Q: What does SevenNet-l3i5 (machine-learned potential) give for GaAl2In2P4As (Imm2)?
A: The volume per atom is 23.5 Å3/atom.

Q: What does rVV10 give for MoWSnS6 (Cm)?
A: The volume per atom is 20.5 Å3/atom.

Task: estimate the HISS result for Co2AgAl2 (Cm) (remark: doubtful).
Answer: volume per atom 14.5 Å3/atom

Q: What does r2SCAN-L give for zirconium monoxide (P4/nmm)?
A: The volume per atom is 12.9 Å3/atom.
Experiment gives ZrO (Fm-3m) a volume of 12.33 Å³/atom (diffraction).

Q: What does DFT (r2SCAN) give for Cu3Ru2 (I4/mmm)?
A: The volume per atom is 12.5 Å3/atom.

Q: What does DFT (r2SCAN) give for PdLaSi (I4_1md)?
A: The volume per atom is 22.4 Å3/atom.

Task: estimate the DFT (r2SCAN) result for Ca4KSb3 (P4/mmm).
Answer: volume per atom 40.4 Å3/atom

Task: estimate the MS1 result for Sr2OS (R-3m).
Answer: volume per atom 22.4 Å3/atom

Q: What does HSE06+D3(BJ) give for iodyl fluoride (Cc) (+1% biaxial strain parallel to (010)) (remark: doubtful: it relaxed to a cell whose proportions differ from the given one's by over 8%)?
A: The volume per atom is 15.8 Å3/atom.

Q: What does r2SCAN+D3(BJ)-ATM give for MgZn2O3 (Imm2)?
A: The volume per atom is 11.7 Å3/atom.

Q: What does r2SCAN+D3(BJ) give for AgNCO (Cmcm)?
A: The volume per atom is 14.5 Å3/atom.

Task: estimate the rev-vdW-DF2 result for strontium carbide (P4_2/mnm).
Answer: volume per atom 20.3 Å3/atom
In the lab, SrC2 (I4/mmm) shows a volume of 19.09 Å³/atom (diffraction).

Q: What does DFT (r2SCAN) give for WIr2Ni (P4/mmm)?
A: The volume per atom is 13.7 Å3/atom.

Task: estimate the PBEsol+D3(BJ) result for MgCaSrSe3 (C2/c).
Answer: volume per atom 24.4 Å3/atom

Task: estimate the Stillinger-Weber (force field) result for Zn4SSe3 (P3m1).
Answer: volume per atom 22.1 Å3/atom

Q: What does hybrid DFT (HSE06) give for BaSbO3 (R-3) (-2.25% biaxial strain parallel to (11-20))?
A: The volume per atom is 14.8 Å3/atom.